We ran DFT (PBEsol) on GaBP₂ (No. 156) and found that its Debye temperature (elastic) is 610.5 K. When Nb (Im-3m) (-2% uniaxial strain along [110]) is calculated with DFT (PBE), the calculated band-gap energy is 0.0 eV. In experiments on unstrained Nb (Im-3m), the band gap is 0 eV (a metal, no gap). When Rb₄I₃Cl (No. 221) is calculated with DFT (PBEsol), the bulk modulus is 12 GPa. We ran DFT (PBEsol) on Ti₂CGe MAX phase (No. 194) (+0.75% uniaxial deformation along [0001]) and found that its ΔE vs. the undeformed cell is 0.537 meV/atom and its σ (uniaxial, tension positive) is 1.876 GPa. We ran DFT (PBEsol) on CaCuO₂ (No. 123) and found that its room-temperature resistivity is 6 μΩ cm. When Cd₂STe (No. 156) is calculated with PET-OMAD-S (machine-learned potential), the volume per atom is 29 A^3/atom. When akimotoite (MgSiO₃) (No. 148) (under 9 GPa) is calculated with DFT (PBEsol) (remark: doubtful), the directionally averaged hole effective mass (harmonic mean) is 2.340 m_0. We ran DFT (r2SCAN) on ReP₂ (No. 194) (remark: without LO-TO splitting) and found that its highest optical phonon frequency at Γ is 408 1/cm. We ran DFT (PBEsol) on rock salt NbC (No. 225) and found that its volume per atom is 11 A^3/atom. Experimentally, it has a volume of 11.16 Å³/atom (diffraction). We ran DFT (PBEsol) on NbTaCo6 (P-6m2) and found that its room-temperature resistivity is 12 μΩ cm. We ran DFT-LDA on CaAgTeF (P4/nmm) and found that its E_form is -2.0 eV atom⁻¹. When face-centered cubic Rh is calculated with DFT-LDA, the mean density of states in a window of roughly ±0.4 eV centred on E_F is 1.311 states/eV per atom. We ran DFT (PBEsol) on Zn₄TeS₃ (No. 215) and found that its highest Γ-point phonon frequency of the simulation cell is 290.6 1/cm and its energy of mixing ΔE_mix (reference states: ZnTe and ZnS, both in space group F4̄3m) is 51.61 meV/atom. We ran rVV10 on antifluorite Na₂S (-1% (001) biaxial strain) and found that its ΔE vs. the undeformed cell is 1.191 meV/atom and its mean in-plane stress σ_∥ (positive = tensile) is -0.633 GPa. When zinc-blende BP (F-43m) is calculated with DFT (r2SCAN), the m_e* is 0.30 m_0. In the lab, BP (F-43m) shows an electron mass of 0.67 m_e (zincblende, 300 K). When defect chalcopyrite CdIn2Se4 (I-4) is calculated with PET-OMAD-S (machine-learned potential), the E_form is -0.5 eV atom⁻¹.